RPBE run on (001) Ca3Ag3In8 surface (Immm) finished: RPBE adsorption energy of H = 0.07 eV
r2SCAN meta-GGA run on Bi15GaZr16O56 (R-3m) finished: magnetization M = 0.0 μB per atom
r2SCAN meta-GGA run on Zr3Si (P4_2/n) (remark: −1.43 eV on another face) finished: H adsorption energy (r2SCAN) = -1.16 eV
r²SCAN+rVV10 run on CsBrO4 (I41/amd) finished: average volume per atom = 19 Å³ per atom [experiment: volume 20.42 Å³/atom (diffraction)]
HSE06 hybrid DFT run on γ-Ca2SiO4 (Pnma) finished: minimum vertical separation between the two lowest conduction bands near the CBM (HSE06, up to 5 eV) = 0.94 eV
r²SCAN+rVV10 run on Bi4Te5S (Cm) finished: hydrogenic donor ionization energy ED = 0.8 meV, effective donor Bohr radius aD = 141.0 Å, effective static dielectric constant seen by a point charge = 68.1
r2SCAN meta-GGA run on HfZr15O32 (P1) finished: magnetization M = 0.0 μB per atom
r²SCAN+D4 run on NbS3-HP (P21/m) finished: ΔHf = -1.0 eV/atom
a hydrogen-like model (on r²SCAN+rVV10's band mass) run on WZ InAs, sodium interstitial (remark: a hydrogen-like estimate) finished: depth of the donor charge transition level from the CBM = 0.00 eV, depth ΔE of the deepest defect level from the closer of Ec and Ev = 0.00 eV
r²SCAN+rVV10 run on Zn5Se4S (R3m), neutral zinc-site vacancy, Zn-rich conditions finished: E_form = 3.6 eV
r²SCAN+rVV10 run on CaGa(HAsO4)(AsO4)·2H2O (P2_1) finished: average volume per atom = 12 Å³ per atom
r2SCAN meta-GGA run on Ta6CN2 (P-31m), neutral N vacancy finished: net moment change per monovacancy (ΔM_vac) = 0.00 Bohr magnetons